Calculated properties

Q: What does r²SCAN give for LiHf2Cl6 (P-31m)?
A: The V/N is 22 Å^3/atom.

Task: estimate the r²SCAN result for AgAlSe₂O₈ (No. 12).
Answer: electron band mass 0.46 m0

Task: estimate the LDA (VWN) result for WNi7 (Fm-3m) (+0.8% uniaxial strain along [111]) (remark: doubtful).
Answer: net magnetization 0.0 μ_B/atom

Q: What does GGA-PBEsol give for AgY3As2Te2 (P-4m2) (remark: doubtful: it relaxed to a cell whose proportions differ from the given one's by over 8%)?
A: The computed E_g (direct) is 0.800 eV.

Task: estimate the vdW-DF-C09 result for AgIn₃Sb₂Te₂ (No. 115) (remark: without LO-TO splitting).
Answer: highest phonon wavenumber at q = 0 (without LO–TO splitting) 183 cm^-1

Task: estimate the GGA-PBEsol result for CsNa₂AsO₄ (No. 121).
Answer: E_f -1.7 eV per atom

Q: What does HSE06+D3(BJ) give for Sn2S3Te (P3m1) (+3% uniaxial strain along [1-100])?
A: The computed band gap is 0.0 eV.

Task: estimate the r²SCAN result for Ga₃Sc₂In₂N₇ (No. 139).
Answer: electron band mass 0.37 m0

As measured, C7H5NO5 (P-1) has a = 5.123, b = 8.776, c = 9.268 Å (120 K, X-ray diffraction, on the paper's own axes).
Q: What does HSE06+D3 give for C7H5NO5 (P-1) (+0.8% biaxial strain in the (100) plane)?
A: The cell length a is 5.049 Å, the lattice parameter b is 8.866 Å, the unit-cell parameter c is 9.369 Å, the ρ is 1.699 g/cc, the average nearest-neighbor distance is 1.151 Å and the minimum first-shell coordination distance d_min of C is 1.078 Å.

Task: estimate the HSE result for Ga₈Pb (No. 139) (remark: doubtful).
Answer: near-Fermi-level density of states (DOS, window half-width ≈ 0.2 eV) 0.368 states/eV per atom

Q: What does GGA-PBEsol give for Mg₃La₃Pt₂Pd (No. 189) (biaxially strained by +1% in the (0001) plane)?
A: The V/N is 23 Å^3/atom.

Q: What does LDA give for C4Cl6 (C2/m) (remark: doubtful: it relaxed to a cell whose proportions differ from the given one's by over 8%)?
A: The E_f is 0.1 eV per atom.

Task: estimate the r²SCAN result for SrHfSn₂O₆ (No. 216) (remark: doubtful).
Answer: electron band mass 0.37 m0

Task: estimate the GGA-PBEsol result for OsInO₄ (No. 14) (remark: doubtful).
Answer: V/N 12 Å^3/atom

Q: What does r²SCAN give for Be₂CdZn₂Se₅ (No. 119)?
A: The V/N is 22 Å^3/atom.

Q: What does r²SCAN give for RhPdIn₂ (No. 123) (P4/mmm chemical order, 67% hetero-pairs)?
A: The computed band gap is 0.0 eV.

Q: What does r²SCAN give for ZrNb₃N₄ (No. 221)?
A: The E_f is -1.4 eV per atom.

Q: What does r²SCAN give for C₄H₄N₈O₂ (No. 14) (under uniaxial strain of +1.2% in the [001] direction)?
A: The hole eff. mass (directional harmonic avg.) is 3.868 m0.

Q: What does PBEsol+DMFT give for CaMnAsH (P4/nmm)?
A: The largest screened d-shell local moment in the paramagnetic phase is 2.241 μ_B and the maximum equal-time d-shell moment is 2.811 μ_B.

Q: What does GGA-PBEsol give for TiNb₃B₄ (No. 25)?
A: The K_0 is 263 GPa.

Task: estimate the HSE result for ordered KSn₂Se₀.₅S₃.₅ (No. 1).
Answer: cell length a 6.329 Å, lattice parameter b 7.311 Å, unit-cell parameter c 9.844 Å, ρ 3.292 g/cc, average nearest-neighbor distance 2.519 Å and minimum first-shell coordination distance d_min of K 3.230 Å

Q: What does GGA-PBEsol give for Sn4Cd2STe5 (P3m1)?
A: The near-Fermi-level density of states (DOS, window half-width ≈ 0.4 eV) is 0.216 states/eV per atom.

Task: estimate the GGA-PBEsol result for LaTa₂Si₂ (No. 139).
Answer: E_f -0.6 eV per atom

Task: estimate the AM05 result for Sr4Sn3Si (Pmm2).
Answer: near-Fermi-level density of states (DOS, window half-width ≈ 0.2 eV) 0.453 states/eV per atom